{"formula": "AlB2-type ScB2", "sg": "P6/mmm", "case": "ε_biax = -1.6% in the (10-10) plane", "xc": "PBEsol", "c-axis lattice parameter [Å]": 3.427, "crystallographic density Dx [g/cm^3]": 3.857, "mean NN distance [Å]": 2.015, "shortest B nearest-neighbour distance [Å]": 1.785, "longest B bond length in the first coordination shell [Å]": 1.814, "ε⊥ (normal to the (10-10) plane) [%]": 0.399, "expt.": "unstrained ScB2 (AlB2 type, P6/mmm): a = 3.146, c = 3.517 Å, density = 3.67 g/cm³ (298 K)"}
{"formula": "AlPN2", "sg": "P-4m2", "case": "lattice parameters set to AlBN2 values", "xc": "PBE+D3(BJ)", "electronic density of states near the Fermi level (within about 0.2 eV) [states/eV per atom]": 0.326}
{"formula": "ordered Mg0.5Zn0.5O", "sg": "R-3m", "case": "ε_biax = +0.75% in the (11-20) plane", "xc": "PET-OMAD-S (machine-learned potential)", "Tr(κL)/3 at 300 K [W/(m·K)]": 8.838, "in-plane (⊥ c) lattice thermal conductivity at 300 K [W/(m·K)]": 9.651, "κL along the c axis at 300 K [W/(m·K)]": 7.211, "average lattice thermal conductivity of the isotopically pure crystal at 300 K [W/(m·K)]": 9.018}
{"formula": "C15 ZrMo2", "sg": "Fd-3m", "case": "+2.4% biaxial strain in the (001) plane", "xc": "PBEsol", "phonon contribution to the basal-plane electrical resistivity at 300 K [μΩ·cm]": 13.71, "phonon-induced electrical resistivity in the c direction at 300 K [μΩ·cm]": 14.07, "electron-phonon coupling constant λ": 0.297, "electron mean free path λ (300 K) [nm]": 9.143}
{"formula": "NbC", "sg": "Cmcm", "case": "lattice parameters set to NbB values", "xc": "PBEsol", "mean NN distance [Å]": 2.099, "⟨d⟩ from the C site to its 2 NNs [Å]": 2.188}
{"formula": "B20 RuSi", "xc": "HSEsol", "calculated minimum direct band gap [eV]": 0.851, "expt.": "band gap = 0.31 eV (activated resistivity)"}
{"formula": "zinc-blende InP", "xc": "rev-vdW-DF2", "cell volume per atom [Å3/atom]": 26.4, "expt.": "volume = 25.03 Å³/atom (diffraction)"}
{"formula": "zinc-blende BN", "case": "ε_biax = -4.5% in the (001) plane", "xc": "PBEsol on HSE06 bands with spin–orbit coupling", "remark": "doubtful", "out-of-plane hole mobility at 300 K (normal to the strain plane) [cm²/Vs]": 978.7, "expt.": "unstrained BN (cubic, F-43m): hole mobility = 500 cm²/(V s) (300 K)"}